Crystal & Symmetry & System & Functional & Result & experiment \\
\hline
Hf3Ti2Ga3 & P63/mcm & +1.6% biaxial strain in the (0001) plane, other dimensions held & PBEsol & highest spin magnetic moment among all atomic sites 0.164 Bohr magnetons; energy difference ΔE with respect to the unstrained lattice 9.812 meV atom⁻¹; average of the two in-plane principal stresses (tension taken as positive) 5.188 GPa & - \\
trigonal CaF6NaNi & P-31c, trigonal & - & PBE+U & highest spin magnetic moment among all atomic sites 2.340 Bohr magnetons & - \\
Fe2TiO5 & Cmcm & +3% biaxial strain in the (100) plane & PBE+U & highest spin magnetic moment among all atomic sites 4.159 Bohr magnetons & - \\
BiNiO3 & P-1 & - & r2SCAN & highest spin magnetic moment among all atomic sites 1.600 Bohr magnetons & ordered moment 1.76 μB (for Ni, 5 K, neutron powder diffraction) \\
orthorhombic FeLi2O3 & Cmc21, orthorhombic & -1% equibiaxial strain in (100) & LDA+U & highest spin magnetic moment among all atomic sites 3.317 Bohr magnetons & - \\
cubic CoCuO8Rh4 & F-43m, cubic & under uniaxial strain of -1.5% in the [001] direction & PBEsol & highest spin magnetic moment among all atomic sites 2.384 Bohr magnetons; energy difference ΔE with respect to the unstrained lattice 0.789 meV atom⁻¹; σ_uniaxial (tensile > 0) -1.526 GPa & - \\
trigonal BiGe2S5V & P3m1, trigonal & at 6 GPa & rVV10 & highest spin magnetic moment among all atomic sites 1.754 Bohr magnetons & - \\
monoclinic O8Ta2TiY & C2, monoclinic & - & PBEsol+U & highest spin magnetic moment among all atomic sites 0.908 Bohr magnetons & - \\